compound  symmetry  case  measured  theory  remark  result
AlB3N4  Pmm2  -  -  GFN1-xTB (tight binding)  doubtful: it relaxed to a cell whose proportions differ from the given one's by over 8%  mean atomic volume 12 Å³/atom
L12 Ni3Pt  Pm-3m  -  -  DFT (PBE)  -  lowest zone-center optical phonon frequency (negative if imaginary) 149.4 cm-1
LaPd2Si2  I4/mmm  -  band gap = 0 eV (a metal, no gap)  WC  -  calculated electronic band gap 0.0 eV
delafossite CuAlO2  R-3m  -  density = 5.104 g/cm³ (rhombohedral, X-ray), a = 2.857, c = 16.939 Å (delafossite)  DFT (PBE)  -  mass density 4.957 g cm⁻³; mean NN distance 1.895 Å; a 2.882 Å; cell parameter along the c axis 17.12 Å; average Al-site bond length (6 nearest neighbors) 1.925 Å
GaTe  -  isolated sheet, on the lattice of GaSe  -  SCAN  -  electron affinity (EA) 3.6 eV
monoclinic AsGa4P2Sb  No. 8  -  -  PET-OMAD-S (machine-learned potential)  -  Debye characteristic temperature from elastic data 324.5 K
Nb  -  +1.5% biaxial strain in the (001) plane  -  r²SCAN+SOC  -  density of states N(E) averaged over approximately EF ± 0.2 eV 1.468 states/eV per atom; ⟨vF⟩ 5.630 10⁵ m/s; elastic strain energy 5.100 meV/atom; mean in-plane stress σ∥ (positive = tensile) 2.794 GPa
monoclinic Al2Ni3Ti3  No. 6  +1% uniaxial strain along [001]  -  DFT (PBEsol)  -  d_max from Ti to its first coordination shell 3.110 Å; ⟨ε⊥⟩ -0.272 %
rhombohedral GaInO3  No. 161  -  -  WC  -  electron effective mass 0.16 m0
monoclinic O5SnW  No. 6  -3.6% uniaxial strain along [001]  -  DFT (PBE)  -  a 3.852 Å; unit-cell parameter b 3.798 Å; cell parameter along the c axis 6.590 Å; mass density 6.623 g cm⁻³; mean NN distance 1.906 Å; shortest W–neighbor distance in the first coordination shell 1.812 Å
PbSnO2  -  sheet  -  hybrid DFT (HSE06)  doubtful: the step to a band edge, which was taken from another method's bands, may not hold here  ionization energy 6.4 eV
hexagonal CaMnN2  No. 194  +0.5% biaxial strain in the (11-20) plane  -  DFT (PBE)  -  mean atomic volume 11 Å³/atom
orthorhombic Ge2IrPt  No. 26  -0.8% biaxial strain in the (001) plane  -  DFT (PBEsol)  -  density of states N(E) averaged over approximately EF ± 0.2 eV 0.162 states/eV per atom; elastic strain energy 1.932 meV/atom; mean in-plane stress σ∥ (positive = tensile) -2.350 GPa
K3MgFe2F9  Cmmm  -  -  PBE+U  -  mean atomic volume 14 Å³/atom
beta-tin Si  I41/amd  -  Si (Fd-3m): volume = 20.02 Å³/atom (298 K, diffraction)  DFT (PBE)  -  mean atomic volume 15 Å³/atom
antiperovskite Ca3OSn  -  -0.75% biaxial strain in the (001) plane  -  MACE-MPA-0+D3(BJ) (machine-learned potential)  without LO-TO splitting  highest optical phonon frequency at Γ 299 cm-1